r²SCAN+D4 predicts that Sb4As2Te3 (space group C2) has a volume of 29.2 Å³/atom.
DFT (r2SCAN) gives Sm5YN4 (space group R-3m) a volume of 20.0 Å³/atom.
When TeSeO4 (P1) is measured, the volume is 15.14 Å³/atom (diffraction). hybrid DFT (HSE06) predicts that TeSeO4 (space group Ima2) has a volume of 16.2 Å³/atom.
r²SCANh gives CdHfN2 (space group R-3m) a volume of 12.6 Å³/atom.
hybrid DFT (HSE06) predicts that Pb2TiGeO6 (space group P4mm) has a volume of 13.3 Å³/atom.
DFT (r2SCAN) gives Ra4SnBi (space group P4/mmm) a volume of 53.9 Å³/atom.
HSE06+D3 gives beta-GeSe2 (space group P2_1/c) a volume of 27.7 Å³/atom.
DFT (r2SCAN) predicts that Hf2Zr3AlSi2N (space group C2/c) has a volume of 17.1 Å³/atom.
DFT (r2SCAN) gives Rb3MgTiBr9 (space group P-31m) a volume of 32.6 Å³/atom.
r²SCAN+U gives Mg2Zn3Ti5O15 (space group R-3) a volume of 10.3 Å³/atom.
DFT (r2SCAN) predicts that Co4Sn6Te3S3 (space group P-1) (ISPIN = 1) has a volume of 21.6 Å³/atom.
DFT (r2SCAN) predicts that LaAg8Al4 (space group I4/mmm) has a volume of 18.1 Å³/atom.
Measurements on TaIr (Pmma) find a volume of 15.47 Å³/atom (diffraction). DFT (r2SCAN) predicts that TaIr (space group Cmcm) has a volume of 16.4 Å³/atom.
r²SCAN+rVV10 gives B3ON2F (space group Pnma) a volume of 9.8 Å³/atom.
r²SCAN+rVV10 predicts that Si3O6At (space group C2/m) has a volume of 16.6 Å³/atom.
DFT (r2SCAN) gives CrB-type YCo (space group Cmcm) a volume of 20.9 Å³/atom.